First-principles data

With HSE06, we obtain for Ti3Rh (Fm-3m) (remark: not the ground state; doubtful: the cells may be in different spin or electronic states, so their differences needn't come from the stated change) a volume of 15.7 Å³/atom. Calculations on Y2In2Se (R-3m, no. 166) with r²SCAN yield a volume of 26.0 Å³/atom. With r²SCAN, we obtain for Ga4Al3P7 (R3m, no. 160) a volume of 20.4 Å³/atom. In experiments on MgS (Fm-3m), the volume is 17.61 Å³/atom (diffraction). Calculations on MgS (R3m) with r²SCAN yield a volume of 22.7 Å³/atom. Calculations on RbCsMgBrCl3 (I4mm) (+3% biaxial strain in the (001) plane) with LAK yield a volume of 32.3 Å³/atom. Calculations on TaWNb2C4 (P3m1, no. 156) with r²SCAN yield a volume of 11.2 Å³/atom. With r2SCAN+SOC, we obtain for Mg2Zn4S5Se (Pmm2, no. 25) a volume of 17.1 Å³/atom. With AM05, we obtain for KNaMg2Bi2 (P4mm) a volume of 31.7 Å³/atom. Calculations on YZrSnC (P63mc) with SOGGA yield a volume of 19.2 Å³/atom. Calculations on In2B3P3As2 (R3m) with PBEsol yield a volume of 16.7 Å³/atom. Calculations on Sc3Pd2Ni (P4/mmm, no. 123) with HSE06 yield a volume of 17.2 Å³/atom. Measurements on NbNi3 (Pmmn) find a volume of 12.44 Å³/atom (diffraction). Calculations on delta-NbNi3 with PET-OMAD-S (machine-learned potential) yield a volume of 11.9 Å³/atom. Calculations on Li2GeSe2Te (Imm2, no. 44) (+3% (001) biaxial strain) with SevenNet-0 (machine-learned potential) yield a volume of 26.7 Å³/atom. With r²SCAN, we obtain for YRu2GeSi (I4mm, no. 107) (+3% (001) biaxial strain) a volume of 17.7 Å³/atom. Calculations on stannite-type Cu2ZnSiSe4 with r²SCAN yield a volume of 21.1 Å³/atom. With PBEsol, we obtain for ZrRhSb (F-43m, no. 216) a volume of 20.4 Å³/atom. With HSE06, we obtain for Cu2Ga2TeS3 (C2, no. 5) a volume of 20.9 Å³/atom. In the lab, Cu2CoSiS4 (I-42m) shows a volume of 17.87 Å³/atom (diffraction). Calculations on Cu2CoSiS4 (Pc, no. 7) with HSE12s (remark: not the ground state) yield a volume of 18.5 Å³/atom. Calculations on CaO2 (Cmcm, no. 63) with PBEsol yield a volume of 13.9 Å³/atom. With AM05, we obtain for TiNbWCu (Pmmm, no. 47) a volume of 15.2 Å³/atom. With MACE-MPA-0 (machine-learned potential), we obtain for Fe2AlSi (P4/mmm) (-1.2% biaxial strain in the (100) plane) a volume of 10.7 Å³/atom. Calculations on Cs2RbRhF6 (R-3, no. 148) with r²SCAN (remark: doubtful) yield a volume of 19.8 Å³/atom. Calculations on Ni5SbTe2 (I4/mmm) with rVV10 yield a volume of 17.8 Å³/atom. Calculations on W3Ta (R-3m) with HSE06 yield a volume of 16.2 Å³/atom. Calculations on BaAgAuF6 (C2, no. 5) with PBEsol yield a volume of 17.1 Å³/atom. Calculations on MgHfIrIn (F-43m, no. 216) with rSCAN yield a volume of 17.6 Å³/atom. Calculations on ScWB2 (Amm2, no. 38) with PBEsol yield a volume of 11.1 Å³/atom. When InTaO4 (P2/c) is measured, the volume is 11.98 Å³/atom (diffraction). Calculations on wolframite InTaO4 with HSE06 yield a volume of 12.1 Å³/atom. Calculations on Li5HF4 (R-3m, no. 166) (+3% (0001) biaxial strain) with r²SCAN yield a volume of 8.4 Å³/atom. With Hartree-Fock, we obtain for K2Na2SSe (P4mm) a volume of 29.7 Å³/atom. Calculations on In2Ni2Te (P-6m2, no. 187) with PBEsol yield a volume of 19.7 Å³/atom. Calculations on pyrite-type GeN2 with r²SCAN yield a volume of 8.6 Å³/atom.